When Ti2HgSn(110) surface (#47) (7.3 Å film) is calculated with revPBE (remark: doubtful: it includes the strain energy of another functional's geometry), the surface formation energy is 0.9 J/m^2.
We ran GGA-PBEsol on WSiC2 (#156) and found that its density of states within about 0.2 eV of the Fermi energy is 0.386 states/eV per atom.
We ran SevenNet-0 (machine-learned potential) on neutral antisite tin on the silicon sublattice in Sn2SiGe3 (#156) (24-atom cell, from the pure elements) and found that its formation enthalpy is 0.0 eV.
When a neutral vacant tantalum site in Ta2Si (#140) (24-atom cell, Si-rich) is calculated with DFT-LDA, the formation enthalpy is 2.3 eV.
When a gold dopant on a palladium site (site 2 of 3) in Y3Pd4 (#148) (1 in 16) is calculated with r²SCAN, the length of lattice vector a is 13.24 Å, the c lattice constant is 5.725 Å, the average distance from the dopant site to its 8 nearest neighbors is 2.979 Å and the volumetric strain based on volume per atom is 0.596 %.
When AlVSe2S2 (#6) is calculated with PBE+D3(BJ), the density of states within about 0.2 eV of the Fermi energy is 0.405 states/eV per atom, the degree of spin polarisation around EF is 35.89 % and the largest on-site spin moment is 0.338 Bohr magnetons.
When MgZn2O3 (#71) is calculated with GGA-PBEsol, the volume per atom is 10 A^3/atom.
We ran DFT-LDA on the (11-20) surface of Si2CGe (P3m1) (8.7 Å film) (remark: doubtful: it includes the strain energy of another functional's geometry) and found that its surface formation energy is 0.6 J/m^2.
We ran HSE06@PBE on a sheet of AlN (P-6m2) (3 layers) and found that its computed minimum vertical band gap is 4.400 eV. When AlN (F-43m) is measured, the smallest direct gap is 5.93 eV (film, spectroscopic ellipsometry).
When LaPd2Sb2(100) surface (#129) (9.3 Å film) is calculated with AM05, the density of states within about 0.2 eV of the Fermi energy is 0.553 states/eV per atom.
We ran MACE-MPA-0 (machine-learned potential) on InGa2Al3N6 (#1) and found that its volume per atom is 12 A^3/atom.
When Ta2O5(010) surface (#65) (6.6 Å film) is calculated with PBE0@PBE, the E_vac − E_CBM is 2.8 eV. In the lab, Ta2O5 (phase not stated) shows an electron affinity of 3.3 eV.
We ran r²SCAN on a vanadium dopant on a tungsten site in WMoN2 (#164) (1 in 9) and found that its ΔE_sub is -2.0 eV.
We ran GGA-PBEsol on Pd (remark: doubtful) and found that its density of states within about 0.4 eV of the Fermi energy is 1.626 states/eV per atom.
We ran GGA-PBEsol on tetragonal MoGe2(001) surface (8.2 Å film) and found that its density of states within about 0.2 eV of the Fermi energy is 0.709 states/eV per atom.
When Ga2Al2PN3 (#121) is calculated with PET-OMat-S (machine-learned potential), the formation energy per atom is -0.7 eV/atom.
We ran GGA-PBE on the (001) surface of RbF (Fm-3m) (8.2 Å film) and found that its surface formation energy is 0.2 J/m^2.
When Ti2CN (#59) is calculated with PET-OMat-S (machine-learned potential), the formation energy per atom is -1.4 eV/atom.
When Mn2Fe3 (C2/m) is calculated with GGA-PBEsol, the min. internuclear distance is 2.379 Å.
When a (111)-cut slab of Mo (about 10 Å thick) is calculated with r²SCAN, the work function Φ is 4.0 eV.
When LaPt2GeSi (P4/nmm) is calculated with PET-MAD-S 1.6 (machine-learned potential), the C44 is 49.98 GPa.
When a two-dimensional structure of BiSbSTe2 (#12) (1 layer) is calculated with PBE0@PBE, the computed minimum vertical band gap is 2.061 eV.
We ran GGA-PBE on a neutral vacant chlorine site in matlockite-type BaFCl (#129) (24-atom cell) and found that its net spin magnetization integrated over the cell is 1 Bohr magnetons and its largest on-site spin moment is 0.015 Bohr magnetons.
We ran HSE06@PBE on Na2TaNbO6 (R3) and found that its computed energy gap is 4.5 eV.
When AlNbO4 (Pbcn) is calculated with HSE, the computed largest gap near EF is 4.247 eV and the computed energy gap between occupied and unoccupied states is 4.247 eV.
When Pd2GeSi(100) surface (#4) (4.9 Å film) is calculated with PW91 (remark: doubtful: it includes the strain energy of another functional's geometry), the surface formation energy is 0.6 J/m^2.
When Al3As2Sb(010) surface (#44) (6.2 Å film) is calculated with PET-OMat-S (machine-learned potential), the surface formation energy is 0.7 J/m^2.
We ran PET-OMAD-S (machine-learned potential) on Ag4AuCuSn6 (R-3) and found that its arithmetic mean of the Voigt and Reuss shear moduli is 17.16 GPa, its Young's modulus (Voigt–Reuss–Hill average) is 47.75 GPa, its C11 is 87.89 GPa, its C12 is 72.58 GPa, its C13 is 53.87 GPa and its C33 is 125.2 GPa.
We ran GGA-PBEsol on half-Heusler TiNiSi(110) surface (9.8 Å film) and found that its ionization potential is 4.2 eV.
We ran DFT-LDA on a two-dimensional structure of InGaSe2 (#8) (1 layer) and found that its computed energy gap is 1.5 eV.
When a (110)-cut slab of MgSiN2 (about 10 Å thick (on the ordered crystal's own axes)) is calculated with GGA-PBEsol, the E_vac − E_CBM is 2.7 eV.
When CdMgZn2Se2Te2 (#35) is calculated with HSE06@PBE, the computed largest gap near EF is 1.689 eV and the computed energy gap between occupied and unoccupied states is 1.689 eV.